Simulation summary

With r²SCAN, we obtain for Sc7Zr2 (Cmcm) a shear modulus of elasticity of 36.6 GPa, a modulus of elasticity of 92.3 GPa, a Poisson's coefficient ν of 0.26, a density ρ of 3.76 g cm⁻³, a bulk modulus −V(∂P/∂V) of 64.1 GPa and a Ranganathan–Ostoja-Starzewski anisotropy index of 0.01.
Calculations on brownmillerite Ba2In2O5 with r²SCAN yield a shear modulus of elasticity of 42.0 GPa, a modulus of elasticity of 111 GPa, a Poisson's coefficient ν of 0.32, a density ρ of 6.33 g cm⁻³, a bulk modulus −V(∂P/∂V) of 103 GPa and a Ranganathan–Ostoja-Starzewski anisotropy index of 0.17.
Calculations on hexagonal Li3P (P63/mmc) with r²SCAN yield a shear modulus of elasticity of 36.2 GPa, a modulus of elasticity of 84.0 GPa, a Poisson's coefficient ν of 0.16, a density ρ of 1.47 g cm⁻³, a bulk modulus −V(∂P/∂V) of 41.1 GPa and a Ranganathan–Ostoja-Starzewski anisotropy index of 0.43. As measured, it has a density of 1.44 g/cm³ (hexagonal, calculated from X-ray cell) and a bulk modulus of 30 GPa (hexagonal Na3As-type, powder, 300 K, XRD pressure-volume data).
With r²SCAN, we obtain for Sc4GeC2Bi (P-6m2) a shear modulus of elasticity of 63.7 GPa, a modulus of elasticity of 158 GPa, a Poisson's coefficient ν of 0.24, a density ρ of 5.68 g cm⁻³, a bulk modulus −V(∂P/∂V) of 102 GPa and a Ranganathan–Ostoja-Starzewski anisotropy index of 0.10.
Calculations on Zr2FePdBi2 (I-42d) with r²SCAN yield a shear modulus of elasticity of 53.2 GPa, a modulus of elasticity of 140 GPa, a Poisson's coefficient ν of 0.31, a density ρ of 9.96 g cm⁻³, a bulk modulus −V(∂P/∂V) of 124 GPa and a Ranganathan–Ostoja-Starzewski anisotropy index of 0.16.
With r²SCAN+rVV10, we obtain for SbSe2 (C2/m) a shear modulus of elasticity of 13.6 GPa, a modulus of elasticity of 35.2 GPa, a Poisson's coefficient ν of 0.30, a density ρ of 5.64 g cm⁻³, a bulk modulus −V(∂P/∂V) of 23.9 GPa and a Ranganathan–Ostoja-Starzewski anisotropy index of 3.5.
With r²SCAN+rVV10, we obtain for C14H16N2O6Zn (P21/c) a shear modulus of elasticity of 8.8 GPa, a modulus of elasticity of 23.3 GPa, a Poisson's coefficient ν of 0.33, a density ρ of 1.78 g cm⁻³, a bulk modulus −V(∂P/∂V) of 18.5 GPa and a Ranganathan–Ostoja-Starzewski anisotropy index of 1.6.
With r²SCAN, we obtain for Ba3B6O11F2 (P21) a shear modulus of elasticity of 46.7 GPa, a modulus of elasticity of 120 GPa, a Poisson's coefficient ν of 0.29, a density ρ of 4.31 g cm⁻³, a bulk modulus −V(∂P/∂V) of 90.1 GPa and a Ranganathan–Ostoja-Starzewski anisotropy index of 1.1.
With r²SCAN+rVV10, we obtain for Ge2TeSe (Pm) a shear modulus of elasticity of 24.9 GPa, a modulus of elasticity of 61.3 GPa, a Poisson's coefficient ν of 0.23, a density ρ of 5.73 g cm⁻³, a bulk modulus −V(∂P/∂V) of 34.0 GPa and a Ranganathan–Ostoja-Starzewski anisotropy index of 3.6. Experimentally, Ge2TeSe (alloy, R3m) has a bulk modulus of 43 GPa (synchrotron powder XRD in a diamond anvil cell).
Calculations on BaLaCuSe3 (Pnma) with r²SCAN+rVV10 yield a shear modulus of elasticity of 25.1 GPa, a modulus of elasticity of 63.7 GPa, a Poisson's coefficient ν of 0.27, a density ρ of 5.79 g cm⁻³, a bulk modulus −V(∂P/∂V) of 44.8 GPa and a Ranganathan–Ostoja-Starzewski anisotropy index of 0.80.
With r²SCAN, we obtain for Ca3Cu2Al7 (R-3m) a shear modulus of elasticity of 52.7 GPa, a modulus of elasticity of 127 GPa, a Poisson's coefficient ν of 0.21, a density ρ of 3.17 g cm⁻³, a bulk modulus −V(∂P/∂V) of 71.7 GPa and a Ranganathan–Ostoja-Starzewski anisotropy index of 0.05.
Calculations on TmZnGa (P63/mmc) with r²SCAN yield a shear modulus of elasticity of 65.7 GPa, a modulus of elasticity of 157 GPa, a Poisson's coefficient ν of 0.19, a density ρ of 8.79 g cm⁻³, a bulk modulus −V(∂P/∂V) of 82.4 GPa and a Ranganathan–Ostoja-Starzewski anisotropy index of 0.39.
Calculations on CaYPtGa (Amm2) with r²SCAN yield a shear modulus of elasticity of 23.1 GPa, a modulus of elasticity of 62.2 GPa, a Poisson's coefficient ν of 0.34, a density ρ of 6.92 g cm⁻³, a bulk modulus −V(∂P/∂V) of 64.2 GPa and a Ranganathan–Ostoja-Starzewski anisotropy index of 0.96.
With r²SCAN, we obtain for La3CuSnS7 (P63) a shear modulus of elasticity of 27.3 GPa, a modulus of elasticity of 70.7 GPa, a Poisson's coefficient ν of 0.30, a density ρ of 4.82 g cm⁻³, a bulk modulus −V(∂P/∂V) of 55.8 GPa and a Ranganathan–Ostoja-Starzewski anisotropy index of 1.3. In experiments on it, the density is 4.922 g/cm³ (hexagonal, calculated from X-ray cell).
With r²SCAN, we obtain for Ruddlesden-Popper K3Zn2F7 a shear modulus of elasticity of 28.2 GPa, a modulus of elasticity of 73.6 GPa, a Poisson's coefficient ν of 0.30, a density ρ of 3.66 g cm⁻³, a bulk modulus −V(∂P/∂V) of 62.9 GPa and a Ranganathan–Ostoja-Starzewski anisotropy index of 0.27.
Calculations on Ca2RhPt3Ge4 (P-4m2) with r²SCAN yield a shear modulus of elasticity of 44.2 GPa, a modulus of elasticity of 119 GPa, a Poisson's coefficient ν of 0.34, a density ρ of 9.57 g cm⁻³, a bulk modulus −V(∂P/∂V) of 125 GPa and a Ranganathan–Ostoja-Starzewski anisotropy index of 0.17.
With r²SCAN, we obtain for In2Ti2O7 (C2/m) a shear modulus of elasticity of 45.8 GPa, a modulus of elasticity of 124 GPa, a Poisson's coefficient ν of 0.35, a density ρ of 4.82 g cm⁻³, a bulk modulus −V(∂P/∂V) of 138 GPa and a Ranganathan–Ostoja-Starzewski anisotropy index of 0.59.